Simulation summary

Compound & Space group & Case & experiment & Method & Remark & Result \\
\hline
Na2ThSb2 & P-3m1 & - & - & MACE-MPA-0 (machine-learned potential) & - & volume 31.9 Å³/atom \\
potassium lithium gallium fluoride K$_2$LiGaF$_6$ & #225 & under an applied pressure of 5 GPa & - & HSE & doubtful & hole mass (harmonic mean over directions) 2.473 m_e \\
MgGeS2 & P4/mmm & - & - & GGA-PBEsol & - & shear modulus (Hill average) 50.22 GPa; Young's modulus (Hill average) 123.2 GPa; elastic constant C11 143.4 GPa; elastic constant C12 59.48 GPa; elastic constant C13 23.25 GPa; elastic constant C33 175.8 GPa \\
Na2SeCl2Br4 & I4/m & - & - & HSE & - & mean electron effective mass 0.97 m_e \\
barium tin bromide Ba$_3$SnBr$_2$ & #71 & - & - & PET-OMat-S (machine-learned potential) & - & formation energy -1.47 eV/atom \\
Ba2MgHgO4 & P2/m & - & - & PET-OMat-S (machine-learned potential) & - & shear modulus (Hill average) 10.39 GPa; Young's modulus (Hill average) 28.90 GPa; Poisson's ratio (Hill average) 0.391; longitudinal speed of sound in a polycrystal 3.468 km/s; transverse speed of sound in a polycrystal 1.466 km/s; elastic Debye temperature 170.6 K \\
C$_{10}$H$_8$Cl$_2$AgI$_2$N$_2$ & #2 & -3.6% equibiaxial strain in (001) & - & r2SCAN+D3(BJ) & - & longest distance from Cl to its first shell of neighbours 2.647 Å; strain normal to the (001) plane 2.425 % \\
Fe-Pt-Pd-Cu compound FePtPd$_3$Cu$_3$ & #25 & - & - & GGA-PBEsol & - & density of states within about 0.2 eV of the Fermi level 0.581 states/eV per atom; spin polarisation near the Fermi level -18.67 %; largest spin moment on one atom 3.172 μB \\
yttrium indium aluminum nitride YIn$_2$AlN$_4$ & #123 & - & - & SevenNet-l3i5 (machine-learned potential) & - & bulk modulus 181 GPa \\
barium gallium germanide Ba$_3$Ga$_2$Ge$_2$ & #71 & lattice parameters set to Ba$_3$Al$_2$Ge$_2$ values & - & GGA-PBEsol & - & bulk modulus 32 GPa \\
In & R-3m & - & In (I4/mmm): volume 26.14 Å³/atom (diffraction) & PET-OMAD-S (machine-learned potential) & - & volume 25.7 Å³/atom \\
Mn-Sn compound Mn$_5$Sn$_6$ & #71 & - & - & HSE03 & not the ground state & density of states within about 0.4 eV of the Fermi level 0.519 states/eV per atom; spin polarisation near the Fermi level -35.04 %; largest spin moment on one atom 3.957 μB \\
beryllium tin lead arsenide Be$_2$SnPbAs$_4$ & #82 & under an applied pressure of 1 GPa & - & GGA-PBEsol & - & density of states within about 0.2 eV of the Fermi level 0.029 states/eV per atom \\
Pb$_7$Se$_3$Te$_4$ & #166 & ordering with R$\bar{3}$m symmetry, 43% of pairs unlike & - & GGA-PBEsol & - & energy relative to the R3m order -0.559 meV/atom \\
C$_{10}$H$_{10}$O$_4$Se$_2$ & #2 & - & - & r2SCAN+D3(BJ) & - & hole mass (harmonic mean over directions) 1.387 m_e \\
Al$_2$As$_4$In$_4$PSb & #8 & - & - & MACE-MPA-0 (machine-learned potential) & - & shear modulus (Hill average) 24.54 GPa; Young's modulus (Hill average) 64.58 GPa; Poisson's ratio (Hill average) 0.316; Vickers hardness (empirical estimate) 3.706 GPa; longitudinal speed of sound in a polycrystal 4.351 km/s; transverse speed of sound in a polycrystal 2.258 km/s \\
Ba-Sc-Bi compound Ba$_3$Sc$_2$Bi$_4$ & #12 & ε$_{biax}$ = +1.5% in the (100) plane, all other strains zero & - & HSE & - & computed band gap 0.82 eV \\
magnesium cadmium zinc sulfide MgCdZn$_2$S$_4$ & #160 & +0.75% equibiaxial strain in (0001) & - & r²SCAN & - & strain normal to the (0001) plane -0.551 % \\
cadmium mercury zinc selenide Cd$_2$Hg$_2$ZnSe$_5$ & #119 & ε_[001] = -1%, uniaxial & - & r²SCAN & - & energy relative to the unstrained cell 0.256 meV/atom; uniaxial stress, positive in tension -0.264 GPa \\
calcium indium chloride CaInCl$_3$ & #160 & - & - & r²SCAN & - & bulk modulus 22 GPa \\
Au-Cu-Zn compound AuCuZn$_4$ & #12 & - & - & r2SCAN+SOC & - & volume 14.0 Å³/atom \\
FLuO$_3$Se & #2 & -1% equibiaxial strain in (001) & - & GGA-PBEsol & - & mean electron effective mass 1.88 m_e \\
Mn-Fe-Pb compound MnFe$_3$Pb$_4$ & #146 & - & - & r²SCAN & doubtful: it includes the strain energy of another functional's geometry & formation energy 0.51 eV/atom \\
As$_4$Cd$_2$GeSn & #39 & - & - & DFT-LDA & doubtful: it includes the strain energy of another functional's geometry & formation energy -0.02 eV/atom \\